Measurements on unstrained Sr2CuO3 (Immm) find an optical gap of 1.5 eV (roughly, the absorption edge, at an unstated temperature). We ran PBEsol on distrontium cuprate (Immm) (+1% [001] uniaxial strain) and found that its computed energy band gap is 0.0 eV. When CrCu₂Pd (P4/mmm) (lattice fixed to that of CrPt₂Pd) is calculated with r2SCAN+rVV10, the magnetic moment per atom is 1.1 μ_B/atom. We ran MS-B86bl on LiAg₄Br₅ (I4/m) (remark: doubtful: it includes the strain energy of another functional's geometry) and found that its formation energy from the elements is -0.5 eV atom⁻¹. We ran r2SCAN+SOC on La₂AgAu (R3̄m) and found that its computed energy band gap is 0.0 eV. When CsAg₂RhF₆ (R3̄) (+1.6% [112̄0] uniaxial strain) is calculated with HSE12s+SOC, the computed energy band gap is 4.5 eV. When Ca₂Mg₂AsS₂Cl (Imm2) is calculated with vdW-DF3-opt1 (remark: without LO-TO splitting), the highest Γ-point phonon frequency is 311 cm-1. We ran r2SCAN on MgCdGe2P3As (P1) (+1.5% uniaxial strain along [010]) and found that its energy difference ΔE with respect to the unstrained lattice is 1.132 meV atom⁻¹ and its uniaxial tensile stress (negative in compression) is 1.071 GPa. We ran PBEsol on Pt₅GaP (P4/mmm) (lattice fixed to that of Pt₅SnP) and found that its lowest zone-center optical phonon frequency (negative if imaginary) is 50.92 cm-1.